At the PET-MAD-S 1.6 (machine-learned potential) level, antifluorite rubidium telluride (space group Fm3̄m, No. 225) shows an average volume per atom of 51.6 A^3/atom.
According to HSE, Nb7Cr (space group Cmmm) has an average volume per atom of 17.0 A^3/atom.
In experiments on PtSn (P63/mmc), the volume is 19.81 Å³/atom (diffraction). According to GGA-PBEsol, PtSn (space group P2₁3, No. 198) has an average volume per atom of 19.5 A^3/atom.
At the GGA-PBEsol level, TiSnO₄ (space group I4̄m2, No. 119) shows an average volume per atom of 12.7 A^3/atom.
According to HSE, BaHfAs₂O₈ (space group P3̄, No. 147) has an average volume per atom of 15.9 A^3/atom.
Measurements on Fe3O4 (Fd-3m) at ambient pressure find a volume of 10.57 Å³/atom (diffraction). According to CHGNet 0.3.0 (machine-learned potential), magnetite (Fe3O4) (space group Fd-3m) (at 5 GPa) has an average volume per atom of 10.7 A^3/atom.
According to LDA, V₄ZnAlN₂ (space group P6̄m2, No. 187) has an average volume per atom of 11.1 A^3/atom.
Experiment gives unstrained WAlO4 (C2/m) a volume of 9.78 Å³/atom (diffraction). At the rSCAN level, WAlO₄ (space group Cmmm, No. 65) (+3.6% equibiaxial strain in (010)) shows an average volume per atom of 10.4 A^3/atom.
According to PET-OMat-S (machine-learned potential), CdZn2S2Se (space group Imm2) has an average volume per atom of 23.1 A^3/atom.
As measured, unstrained Ag2CO3 (P21/m) has a volume of 12.57 Å³/atom (diffraction). At the PET-OMat-S+D3(BJ) (machine-learned potential) level, silver carbonate (space group P2₁/m, No. 11) (-1.5% equibiaxial strain in (010)) shows an average volume per atom of 12.3 A^3/atom.
At the rMS-RPBEl level, NbCoSi (space group P4/nmm, No. 129) shows an average volume per atom of 13.4 A^3/atom.
At the MACE-MPA-0 (machine-learned potential) level, Y₆Pd₂LiZn₃ (space group I4mm, No. 107) shows an average volume per atom of 22.8 A^3/atom.
At the PET-MAD-S 1.6 (machine-learned potential) level, MgZn3S4 (space group P-43m) (-4.5% biaxial strain in the (001) plane) shows an average volume per atom of 19.5 A^3/atom.
At the AM05 level, LaAuSi₂ (space group R3̄m, No. 166) shows an average volume per atom of 20.1 A^3/atom.
At the PET-OMat-S+D3(BJ) (machine-learned potential) level, Hg₆S₅Se (space group C222, No. 21) shows an average volume per atom of 26.5 A^3/atom.
At the LDA level, In₄NAs₃ (space group Amm2, No. 38) shows an average volume per atom of 24.1 A^3/atom.